First-principles data

Crystal & Space group & Case & measured & Theory & Remark & Result \\
\hline
Ni3Si & Pm-3m & - & - & r2SCAN meta-GGA & - & frequency of the lowest Γ-point optical mode (negative values denote imaginary frequencies) 211.2 1/cm \\
AlCoFeMn & F-43m & - & - & DFT (PBE) & - & density of electronic states g(E) within roughly 0.2 eV on either side of the Fermi level 0.982 states/eV per atom; average Fermi velocity 0.980 10⁵ m/s; degree of spin polarisation around E_F 96.52 %; largest on-site spin moment 2.301 Bohr magnetons \\
ZnCr2O4 & Fd-3m & +2.4% biaxial strain in the (001) plane & - & r²SCANh & not the ground state & computed band gap E_g 3.61 eV \\
HfSn2 & P6222 & +2.4% biaxial strain in the (0001) plane & - & DFT (PBE) & - & V/N 23.6 Å3/atom \\
TiSiC2 & P63mc & +1.6% [0001] uniaxial strain & - & HSE06 hybrid DFT & - & computed band gap E_g 1.83 eV \\
HfSiC2 & P63mc & +1.5% biaxial strain in the (10-10) plane & - & DFT (PBEsol) & doubtful & average electronic part of the relative permittivity 13.05; n_avg (long-wavelength limit, mean over directions) 3.613 \\
CaF2-type nickel disilicide & - & (001) biaxial strain, ε = -1% & unstrained NiSi2 (Fm-3m): density = 4.83 g/cm³ & DFT (PBEsol) & - & volumetric mass density 4.873 g/cm^3; mean nearest-neighbour distance 2.334 Å; smallest first-neighbour distance of silicon 2.334 Å; distance from silicon to the furthest atom in its first coordination sphere 2.334 Å; strain along the (001) plane normal 1.447 % \\
In2AsSb & P-4m2 & - & - & LDA (VWN) & - & density of electronic states g(E) within roughly 0.2 eV on either side of the Fermi level 0.433 states/eV per atom \\
WTaSe4 & - & 2D sheet & - & DFT (PBE) & - & density of electronic states g(E) within roughly 0.2 eV on either side of the Fermi level 0.542 states/eV per atom \\
Hg2CaSb2 & I4/mmm & external pressure of 8 GPa & - & DFT (PBEsol) & doubtful & volume change -13.58 % \\
Zn2PH & P-6m2 & - & - & SevenNet-l3i5 (machine-learned potential) & - & frequency of the lowest Γ-point optical mode (negative values denote imaginary frequencies) -862.6 1/cm \\
α-cristobalite silicon dioxide & - & - & volume = 14.27 Å³/atom (296 K, diffraction) & DFT (PBE) & - & V/N 15.4 Å3/atom \\
BiLiCl4 & C2/m & - & - & MACE-MPA-0+D3(BJ) (machine-learned potential) & - & Hill shear modulus 7.65 GPa; E_Hill 19.00 GPa; ν_H 0.242 \\
SnGe & P3m1 & - & - & DFT (PBE) & - & Hill shear modulus 24.84 GPa; E_Hill 62.87 GPa; elastic stiffness coefficient c11 76.60 GPa; elastic stiffness coefficient c12 29.78 GPa; elastic stiffness coefficient c13 24.52 GPa; elastic stiffness coefficient c33 92.50 GPa \\
half-Heusler yttrium platinum antimonide & - & - & - & AM05 & - & frequency of the lowest Γ-point optical mode (negative values denote imaginary frequencies) 131.8 1/cm \\
hexagonal lanthanum(III) oxide & - & +1% [11-20] uniaxial strain & unstrained La2O3 (Ia-3): volume = 18.62 Å³/atom (diffraction) & MACE-MPA-0 (machine-learned potential) & - & V/N 16.5 Å3/atom \\